compound	space group	system	lab value	method	result
Ti$_{6}$MoCo$_{5}$	#71	(100)-oriented surface	-	DFT-r2SCAN	surface formation energy 2.39 J m-2
Fe$_{2}$TiO$_{5}$	#63	-	-	DFT-r2SCAN	largest site-resolved magnetic moment 3.77 Bohr magnetons; μ_0M_s 0.00 T; E(lowest non-FM order) − E(FM) -183 meV per magnetic atom
BiCuOSe	#129	-	-	DFT-r2SCAN	cell volume per atom 17.3 Å³ per atom
MgZn4S5	P3m1	-	-	DFT-HSE06	theoretical band-gap energy 3.45 eV
ordered GaSb$_{0.5}$As$_{0.5}$	#122	-	GaSb0.5As0.5 (alloy, F-43m): band gap 0.81 eV	HSEsol	theoretical band-gap energy 1.08 eV
ordered Mg$_{0.25}$Cd$_{0.5}$Zn$_{0.25}$Se	#121	temperature: 600, bands: hse06, carriers: electrons, doping: 19	-	phonons at Γ and the response to a field (r2SCAN+rVV10)	low-frequency dielectric constant used as input to AMSET 8.8; effective energy of the polar optical phonons 28 meV
orthorhombic Ca$_{2}$Ge	-	-	Ca2Ge (P63mc): volume 31.39 Å³/atom (diffraction)	r2SCAN+rVV10	cell volume per atom 27.4 Å³ per atom
TiNb4In	Cmmm	(131) surface	-	DFT-r2SCAN	work function φ 4.42 eV